We ran r²SCAN on hexagonal lithium iodate (+0.8% equibiaxial strain in (0001)) and found that its unit-cell parameter a is 5.520 Å, its c is 5.131 Å, its density ρ is 4.460 g/cc, its average nearest-neighbor distance is 1.865 Å, its shortest center-to-vertex distance in the I coordination polyhedron is 1.814 Å and its longest I bond length in the first coordination shell is 1.814 Å. Measurements on unstrained LiIO3 (P63) find a = 5.481 Å. Measurements on unstrained LiIO3 (point group 6, P63) find a density of 4.5 g/cm³. When NbTa3C2 [Pm] is calculated with r²SCAN, the unit-cell parameter a is 4.952 Å, the lattice parameter b is 3.117 Å, the c is 5.398 Å, the density ρ is 13.15 g/cc, the average nearest-neighbor distance is 2.189 Å and the β angle of the conventional unit cell is 90.03 deg. We ran r²SCAN on CoIrTiGe [I-4m2] and found that its unit-cell parameter a is 3.873 Å, its c is 7.089 Å, its density ρ is 11.61 g/cc, its average nearest-neighbor distance is 2.625 Å, its shortest center-to-vertex distance in the Ti coordination polyhedron is 2.625 Å and its longest Ti bond length in the first coordination shell is 2.739 Å. We ran r²SCAN on SrNiCu2 [R-3m] and found that its unit-cell parameter a is 4.121 Å, its c is 15.53 Å, its density ρ is 5.964 g/cc and its average nearest-neighbor distance is 2.534 Å. We ran r²SCAN on Ga3BP4 [R3m] and found that its unit-cell parameter a is 3.705 Å, its c is 36.56 Å, its density ρ is 3.942 g/cc and its average nearest-neighbor distance is 2.209 Å. We ran r²SCAN on MnAgO2 [C2/m] (+1% equibiaxial strain in (100)) (remark: not the ground state) and found that its unit-cell parameter a is 5.546 Å, its lattice parameter b is 2.925 Å, its c is 6.407 Å, its density ρ is 6.404 g/cc, its average nearest-neighbor distance is 1.978 Å and its shortest center-to-vertex distance in the O coordination polyhedron is 1.939 Å. When AlNaSe2 [C2] ([010] axis strained uniaxially by -1.2%) is calculated with r²SCAN, the unit-cell parameter a is 6.014 Å, the lattice parameter b is 14.00 Å, the c is 6.954 Å, the density ρ is 2.359 g/cc, the average nearest-neighbor distance is 2.526 Å and the shortest center-to-vertex distance in the Al coordination polyhedron is 2.388 Å. We ran HSE on AlSc3N4 [Pm-3m] (at 4 GPa) and found that its unit-cell parameter a is 4.385 Å, its density ρ is 4.290 g/cc, its average nearest-neighbor distance is 2.193 Å, its shortest center-to-vertex distance in the N coordination polyhedron is 2.193 Å, its longest N bond length in the first coordination shell is 2.193 Å and its change in cell volume is -1.710 %. When In5AgTe8 [P-42m] is calculated with r²SCAN, the unit-cell parameter a is 6.282 Å, the c is 12.78 Å, the density ρ is 5.609 g/cc and the average nearest-neighbor distance is 2.799 Å. Measurements on it find a = 6.212, c = 12.456 Å (polycrystal, powder X-ray diffraction). We ran r²SCAN on In4P3Sb [Amm2] and found that its unit-cell parameter a is 4.288 Å, its lattice parameter b is 8.595 Å, its c is 12.15 Å, its density ρ is 4.997 g/cc and its average nearest-neighbor distance is 2.593 Å. We ran HSE on MgHg2S3 [Cm] and found that its unit-cell parameter a is 4.142 Å, its lattice parameter b is 12.36 Å, its c is 5.809 Å, its density ρ is 5.825 g/cc, its average nearest-neighbor distance is 2.490 Å and its mean separation ⟨d⟩ between sulfur and its 4 closest neighbors is 2.526 Å. We ran HSE on Zn3MgSe2Te2 [P3m1] (at 8 GPa) and found that its unit-cell parameter a is 4.037 Å, its c is 13.55 Å, its density ρ is 5.502 g/cc, its average nearest-neighbor distance is 2.459 Å, its shortest center-to-vertex distance in the Mg coordination polyhedron is 2.612 Å and its longest Mg bond length in the first coordination shell is 2.658 Å. We ran GGA-PBEsol on Ca2PI [R-3m] and found that its unit-cell parameter a is 4.243 Å, its c is 21.96 Å, its density ρ is 3.463 g/cc and its average nearest-neighbor distance is 2.949 Å. As measured, it has a = 4.31 Å. When YRbS2 [P6_3/mmc] is calculated with r²SCAN, the unit-cell parameter a is 4.061 Å, the c is 15.33 Å, the density ρ is 3.619 g/cc and the average nearest-neighbor distance is 2.909 Å. When Al3GaN4 [C2/m] (at 12 GPa) is calculated with r²SCAN, the unit-cell parameter a is 9.450 Å, the lattice parameter b is 2.849 Å, the c is 4.936 Å, the density ρ is 5.246 g/cc, the average nearest-neighbor distance is 1.998 Å and the shortest center-to-vertex distance in the Ga coordination polyhedron is 2.043 Å. When Ag3Au [Pmm2] is calculated with GGA-PBEsol, the unit-cell parameter a is 2.844 Å, the lattice parameter b is 4.723 Å, the c is 4.987 Å, the density ρ is 12.91 g/cc and the average nearest-neighbor distance is 2.844 Å.